{"compound": "Pb2IrO3", "space_group": "Immm", "method": "DFT-r2SCAN", "density of states within about 0.2 eV of the Fermi energy [states/eV per atom]": 0.277}
{"compound": "titanium niobium nitride (TiNb5N6)", "space_group": "R32", "method": "DFT-r2SCAN", "density of states within about 0.4 eV of the Fermi energy [states/eV per atom]": 0.325}
{"compound": "Ru-Cu compound RuCu2", "space_group": "Cmcm", "method": "DFT-r2SCAN", "formation enthalpy [eV per atom]": 0.27}
{"compound": "Sn7S5SeTe", "space_group": "R3m", "method": "DFT-r2SCAN", "remark": "without LO-TO splitting", "highest Γ-point phonon frequency [1/cm]": 222}
{"compound": "magnesium cadmium zinc telluride (Mg2Cd3ZnTe6)", "space_group": "P-4m2", "method": "PET-MAD-S 1.6 (machine-learned potential)", "Voigt–Reuss–Hill shear modulus [GPa]": 14.08, "Young's modulus (Voigt–Reuss–Hill average) [GPa]": 37.66, "c11 [GPa]": 61.48, "c12 [GPa]": 20.54, "c13 [GPa]": 32.89, "c33 [GPa]": 51.47}
{"compound": "Cu-Ag compound Cu5Ag", "space_group": "F-43m", "method": "DFT-PBEsol", "V/N [Å^3/atom]": 12.6}
{"compound": "BaSr2Cu3O6", "space_group": "C2/m", "method": "r2SCAN+D3(BJ)-ATM", "density of states within about 0.4 eV of the Fermi energy [states/eV per atom]": 0.189, "alloy formation enthalpy from the P4/mmm parent compounds SrCuO2 and BaCuO2 [meV atom⁻¹]": 15.08}
{"compound": "ThCs2Br5I", "space_group": "I4mm", "system": "uniaxial [100] strain of +0.8%", "method": "PBE0", "calculated band gap [eV]": 5.58}
{"compound": "Ga4NP2Sb", "space_group": "P-4m2", "method": "TM", "density of states within about 0.2 eV of the Fermi energy [states/eV per atom]": 0.096}
{"compound": "Sn3Ge8Pb", "space_group": "P3m1", "method": "r2SCAN+rVV10", "V/N [Å^3/atom]": 26.9}
{"compound": "Ti4PdAu", "space_group": "Cmmm", "method": "PET-OMat-S (machine-learned potential)", "remark": "without LO-TO splitting", "highest Γ-point phonon frequency [1/cm]": 304}
{"compound": "Au-Ag-Sn compound Au3Ag2Sn", "space_group": "R32", "method": "DFT-r2SCAN", "V/N [Å^3/atom]": 18.3}
{"compound": "Nb-Al compound NbAl2", "space_group": "Pmmn", "method": "r2SCAN+rVV10", "calculated band gap [eV]": 0.00}
{"compound": "Sn6SiO8", "space_group": "F-43m", "method": "optB86b-vdW+U", "m_e* [m_0]": 0.46}
{"compound": "barium strontium indium nitride (BaSr3In4N4)", "space_group": "I4mm", "method": "r2SCAN+SOC", "density of states within about 0.4 eV of the Fermi energy [states/eV per atom]": 0.185, "alloy formation enthalpy from the P4/nmm parent compounds SrInN and BaInN [meV atom⁻¹]": 16.51}
{"compound": "scandium gallium oxide (Sc3GaO)", "space_group": "Pmmm", "method": "DFT-PBEsol", "bulk modulus B [GPa]": 99}
{"compound": "Ti-Fe-Ga compound TiFe2Ga", "space_group": "Fm-3m", "observed": "volume 12.54 Å³/atom (diffraction)", "method": "DFT-r2SCAN", "remark": "doubtful", "V/N [Å^3/atom]": 13.2}
{"compound": "manganese tin sulfide (MnSnS4)", "space_group": "P2/m", "method": "optB88-vdW", "remark": "doubtful: it includes the strain energy of another functional's geometry", "formation enthalpy [eV per atom]": -0.59}
{"compound": "Be2Cd2STe3", "space_group": "Pmm2", "method": "DFT-r2SCAN", "calculated minimum direct band gap [eV]": 1.562}
{"compound": "GeS2", "space_group": "Fdd2", "system": "uniaxial [010] strain of +1.6%", "method": "HSE12s", "calculated minimum direct band gap [eV]": 3.758, "strain energy per atom [meV atom⁻¹]": 1.266, "longitudinal stress in uniaxial tension (+) or compression (−) [GPa]": 0.881}
{"compound": "Mn2La2O3Te2", "space_group": "I4/mmm", "system": "keeping the La2Mn2O3Se2 lattice", "method": "DFT-r2SCAN", "largest local magnetic moment (spin contribution) [Bohr magnetons]": 4.013}
{"compound": "magnesium beryllium zinc telluride (Mg2BeZn3Te6)", "space_group": "P3m1", "method": "DFT-PBEsol", "m_e* [m_0]": 0.12}
{"compound": "B1 LiF", "system": "+0.8% (110) biaxial strain", "observed": "unstrained LiF (Fm-3m): band gap 13.6 eV (direct)", "method": "DD-r2SCANH", "calculated band gap [eV]": 15.39}
{"compound": "Pb4SSe2Te", "space_group": "P4/mmm", "method": "PET-OMat-S (machine-learned potential)", "Voigt–Reuss–Hill shear modulus [GPa]": 20.16, "Young's modulus (Voigt–Reuss–Hill average) [GPa]": 52.18, "c11 [GPa]": 70.88, "c12 [GPa]": 44.94, "c13 [GPa]": 11.33, "c33 [GPa]": 104.1}
{"compound": "Fe2Al3", "space_group": "P-3m1", "method": "DFT-r2SCAN", "remark": "not the ground state", "V/N [Å^3/atom]": 14.7}
{"compound": "Sc-Zn-Sn compound Sc2Zn2Sn", "space_group": "Cmmm", "method": "DFT-r2SCAN", "formation enthalpy [eV per atom]": -0.51}
{"compound": "RaPbSO6", "space_group": "P312", "method": "PET-MAD-S 1.6 (machine-learned potential)", "V/N [Å^3/atom]": 15.1}
{"compound": "molybdenum tungsten carbide (MoW3C4)", "space_group": "Cm", "method": "PET-OMat-S (machine-learned potential)", "V/N [Å^3/atom]": 11.5}
{"compound": "ZnMgCd2S2Se2", "space_group": "Pm", "method": "DFT-HSE06", "calculated band gap [eV]": 2.33}
{"compound": "Ti2HfS4Se2", "space_group": "P-3m1", "method": "HISS", "calculated band gap [eV]": 0.83}
{"compound": "titanium selenide (Ti2Se3)", "space_group": "R-3c", "system": "+0.5% (0001) biaxial strain", "method": "OFR2", "V/N [Å^3/atom]": 20.2}
{"compound": "TaCrSrBaO6", "space_group": "F-43m", "system": "pressure: 6 GPa", "method": "PBEsol+U", "remark": "not the ground state", "largest local magnetic moment (spin contribution) [Bohr magnetons]": 2.685}